Calculated properties

G₀W₀@r²SCAN gives monoclinic LiVO3 a lowest direct r2SCAN+G0W0 bandgap of 5.58 eV and a r2SCAN-based G0W0 direct–fundamental gap difference of 0.11 eV. Experimentally, it has a band gap of 3.1 eV (powder, 295 K, diffuse reflectance). G₀W₀@r²SCAN predicts that Sn2P2S6 in No. 148 (start: r²SCAN) has a lowest direct r2SCAN+G0W0 bandgap of 2.65 eV and a r2SCAN-based G0W0 direct–fundamental gap difference of 0.27 eV. G₀W₀@r²SCAN gives Si4BC4S in P3m1 (start: r²SCAN) a lowest direct r2SCAN+G0W0 bandgap of 3.90 eV and a r2SCAN-based G0W0 direct–fundamental gap difference of 1.58 eV. G₀W₀@r²SCAN gives Na2MgC4 in No. 115 (start: r²SCAN) a lowest direct r2SCAN+G0W0 bandgap of 7.03 eV and a r2SCAN-based G0W0 direct–fundamental gap difference of 0.06 eV. G₀W₀@r²SCAN predicts that RbK3O2 in P-4m2 (start: r²SCAN) has a lowest direct r2SCAN+G0W0 bandgap of 3.45 eV and a r2SCAN-based G0W0 direct–fundamental gap difference of 0.09 eV. G₀W₀@r²SCAN gives NaNbO3 in No. 161 a lowest direct r2SCAN+G0W0 bandgap of 4.63 eV and a r2SCAN-based G0W0 direct–fundamental gap difference of 0.00 eV. Experiment gives NaNbO3 (Pbcm) a smallest direct gap of 4.45 eV (295 K, spectroscopic ellipsometry). G₀W₀@r²SCAN predicts that ZnIn2S4 in No. 160 (start: r²SCAN) has a lowest direct r2SCAN+G0W0 bandgap of 1.35 eV and a r2SCAN-based G0W0 direct–fundamental gap difference of 0.00 eV. When ZnIn2S4 (hexagonal, P63mc) is measured, the band gap is 2.4 eV (powder, UV-vis diffuse reflectance). G₀W₀@r²SCAN predicts that Rb2O in No. 62 (start: r²SCAN) has a lowest direct r2SCAN+G0W0 bandgap of 3.79 eV and a r2SCAN-based G0W0 direct–fundamental gap difference of 0.00 eV. G₀W₀@r²SCAN gives SnP2Se6 in No. 163 (start: r²SCAN) a lowest direct r2SCAN+G0W0 bandgap of 1.40 eV and a r2SCAN-based G0W0 direct–fundamental gap difference of 0.16 eV. G₀W₀@r²SCAN predicts that CsTaCl6 in No. 216 (start: r²SCAN) has a lowest direct r2SCAN+G0W0 bandgap of 5.63 eV and a r2SCAN-based G0W0 direct–fundamental gap difference of 0.00 eV. G₀W₀@r²SCAN gives Tb2SnS5 in No. 55 (remark: 4f levels left out) a lowest direct r2SCAN+G0W0 bandgap of 1.14 eV and a r2SCAN-based G0W0 direct–fundamental gap difference of 0.05 eV. G₀W₀@r²SCAN gives BaMgF4 in Cmc21 a lowest direct r2SCAN+G0W0 bandgap of 11.59 eV and a r2SCAN-based G0W0 direct–fundamental gap difference of 0.00 eV. When BaMgF4 (Cmc21) is measured, the optical gap is 9.5 eV (absorption onset from transmission and excitation spectra).